1. orthorhombic AgGaOS (space group Pmm2, no. 25), biaxial ε∥ = -2.4%, (010) plane: r2SCAN+D3(BJ) density of states within about 0.2 eV of the Fermi level 0.079 states/eV per atom
2. tetragonal MnFeNi6 (space group P4/mmm, no. 123), +1% biaxial strain parallel to (001), zero out-of-plane strain: DFT (PBE) density of states within about 0.2 eV of the Fermi level 0.714 states/eV per atom, spin polarisation near the Fermi level -37.63 %, largest spin moment on one atom 3.238 μB, energy relative to the unstrained cell 2.883 meV/atom, mean in-plane stress, positive in tension 3.872 GPa
3. cubic WSiO4 (space group F-43m, no. 216): DFT-LDA density of states within about 0.2 eV of the Fermi level 0.786 states/eV per atom
4. L10 TiGa, uniaxial [001] strain of -2.4%: r2SCAN meta-GGA density of states within about 0.2 eV of the Fermi level 0.645 states/eV per atom, mean Fermi velocity 4.614 10⁵ m/s, energy relative to the unstrained cell 4.422 meV/atom, uniaxial stress, positive in tension -3.248 GPa
5. SnHgSeTe (space group R3m): vdW-DF-cx density of states within about 0.2 eV of the Fermi level 0.430 states/eV per atom, mean Fermi velocity 6.928 10⁵ m/s
6. monoclinic TaW (space group P2/m, no. 10), uniaxial [100] strain of +1%: DFT (PBEsol) density of states within about 0.2 eV of the Fermi level 0.736 states/eV per atom, energy relative to the unstrained cell 0.966 meV/atom, uniaxial stress, positive in tension 1.953 GPa
7. cubic CoAl (space group P213, no. 198), biaxial ε∥ = +3.6%, (111) plane: DFT (PBE) density of states within about 0.2 eV of the Fermi level 0.874 states/eV per atom
8. LuNi2Si2 (space group I4/mmm): WC density of states within about 0.2 eV of the Fermi level 0.612 states/eV per atom
9. rhombohedral MoCu (space group R-3m, no. 166): r2SCAN meta-GGA density of states within about 0.2 eV of the Fermi level 0.690 states/eV per atom, mean Fermi velocity 6.113 10⁵ m/s
10. L12 Pt3Ag (space group Pm-3m): WC density of states within about 0.2 eV of the Fermi level 0.870 states/eV per atom
11. monoclinic CoPt2NiAl4 (space group Pm, no. 6): DFT (PBEsol) density of states within about 0.2 eV of the Fermi level 0.295 states/eV per atom
12. orthorhombic Pt3In3Sn2 (space group Pmm2, no. 25), biaxial ε∥ = -1%, (100) plane: DFT (PBE) (remark: doubtful) density of states within about 0.2 eV of the Fermi level 0.397 states/eV per atom
13. monoclinic HfTi2NiSi4 (space group Pm, no. 6): r2SCAN meta-GGA density of states within about 0.2 eV of the Fermi level 0.536 states/eV per atom
14. hexagonal CaCuP (space group P63/mmc, no. 194), biaxial ε∥ = +1%, (0001) plane: DFT (PBEsol) density of states within about 0.2 eV of the Fermi level 0.136 states/eV per atom, energy relative to the unstrained cell 2.331 meV/atom
15. SnCuO2, sheet, +3% uniaxial strain in its plane, at right angles to a shortest lattice vector: DFT-LDA (remark: doubtful) density of states within about 0.2 eV of the Fermi level 0.312 states/eV per atom
16. double perovskite Ba2CoWO6: DFT (PBEsol) density of states within about 0.2 eV of the Fermi level 0.463 states/eV per atom, spin polarisation near the Fermi level -99.93 %, largest spin moment on one atom 2.587 μB [experiment: ordered moment = 2 μB (for Co, at 2 K, by neutron diffraction, on a powder)]
17. MoReSSe3 (space group P3m1): SCAN density of states within about 0.2 eV of the Fermi level 0.544 states/eV per atom
18. BC8 Sn: DFT (PBEsol) density of states within about 0.2 eV of the Fermi level 0.310 states/eV per atom
19. trigonal NbTiSe3Te (space group P3m1, no. 156), biaxial ε∥ = +1.5%, (0001) plane: r2SCAN meta-GGA (remark: doubtful: the average over energy may be far from the value at the Fermi level itself, and can even change the other way) density of states within about 0.2 eV of the Fermi level 0.880 states/eV per atom
20. monoclinic CoNi2Cu3Sn2 (space group Pm, no. 6), uniaxial [100] strain of +1.5%: r2SCAN meta-GGA density of states within about 0.2 eV of the Fermi level 0.570 states/eV per atom, energy relative to the unstrained cell 1.040 meV/atom, uniaxial stress, positive in tension 1.760 GPa
21. rhombohedral HfWCSi (space group R3m, no. 160): DFT-LDA density of states within about 0.2 eV of the Fermi level 0.417 states/eV per atom, mean Fermi velocity 3.855 10⁵ m/s
22. rhombohedral Sn5Ge4Si (space group R3m, no. 160): DFT (PBEsol) (remark: doubtful) density of states within about 0.2 eV of the Fermi level 0.079 states/eV per atom
23. SnSiTe (space group P4/nmm), +2.4% biaxial strain in the (001) plane, other dimensions held: rev-vdW-DF2 density of states within about 0.2 eV of the Fermi level 0.473 states/eV per atom, mean in-plane stress, positive in tension 2.636 GPa
24. tetragonal Fe3Co3Ga2C (space group P4mm, no. 99), biaxial ε∥ = +1%, (001) plane: DFT (PBEsol) density of states within about 0.2 eV of the Fermi level 0.695 states/eV per atom, spin polarisation near the Fermi level -57.46 %, largest spin moment on one atom 2.480 μB
25. rhombohedral Au2Bi2PNCl2 (space group R3m, no. 160), P = 1.5 GPa: vdW-DF-C09 density of states within about 0.2 eV of the Fermi level 0.311 states/eV per atom
26. MoAs (space group P63/mmc): DFT (PBEsol) density of states within about 0.2 eV of the Fermi level 0.511 states/eV per atom, mean Fermi velocity 5.244 10⁵ m/s
27. trigonal Ti2HfCN2 (space group P3m1, no. 156): RPBE density of states within about 0.2 eV of the Fermi level 0.376 states/eV per atom
28. trigonal AgCu2Au (space group P3m1, no. 156), biaxial ε∥ = -2.4%, (10-10) plane: PW91 density of states within about 0.2 eV of the Fermi level 0.287 states/eV per atom, mean Fermi velocity 11.30 10⁵ m/s
29. HfTaNb2N4 (space group P3m1), on the lattice of TiTaNb2N4: DFT (PBEsol) density of states within about 0.2 eV of the Fermi level 0.242 states/eV per atom
30. cubic Fe4N (space group Pm-3m, no. 221), NM calculation: WC density of states within about 0.2 eV of the Fermi level 2.096 states/eV per atom
31. monoclinic Ni4In3Al3 (space group P2/m, no. 10), uniaxial [100] strain of -1.2%: DFT (PBE) density of states within about 0.2 eV of the Fermi level 0.318 states/eV per atom, uniaxial stress, positive in tension -2.187 GPa
32. hexagonal SnReTe4 (space group P-6m2, no. 187): revTPSS density of states within about 0.2 eV of the Fermi level 0.701 states/eV per atom